r²SCAN+U+rVV10 predicts that Mn2TiO6 (C2/m, #12) has a volume of 10.7 Å³/atom.

r²SCAN+rVV10 gives a random alloy of Sn0.242Ti0.758Se2 (P-3m1) a volume of 23.4 Å³/atom.

r²SCAN+rVV10 gives SrLaRh (R-3m, #166) a volume of 34.6 Å³/atom.

r²SCAN gives a substitutionally disordered alloy of IrY0.767Al0.233 (Pm-3m, #221) a volume of 18.4 Å³/atom.

r²SCAN predicts that a substitutionally disordered alloy of Cu2MgSiSe2S2 (Pmn21, #31) has a volume of 20.2 Å³/atom.

r²SCAN predicts that ThRu2Ge2 (I4/mmm, #139) has a volume of 18.2 Å³/atom.

r²SCAN+rVV10 predicts that a random alloy of Bi1.267Sb0.733Te3 (R-3m) has a volume of 34.2 Å³/atom.

r²SCAN+rVV10 gives CaLaNi2 (R3m, #160) a volume of 25.5 Å³/atom.

r²SCAN+rVV10 predicts that CaCoSi (P4/nmm, #129) has a volume of 18.8 Å³/atom.

r²SCAN predicts that a substitutionally disordered alloy of NiGa0.5Al0.5 (Pm-3m, #221) has a volume of 11.8 Å³/atom.

r²SCAN+rVV10 predicts that a substitutionally disordered alloy of Ag0.1Cu0.9GaTe2 (I-42d, #122) has a volume of 27.2 Å³/atom.

Experiment gives SiO2 (P63/mmc) a volume of 15.23 Å³/atom (diffraction). r²SCAN gives beta-tridymite SiO2 (P63/mmc) a volume of 16.9 Å³/atom.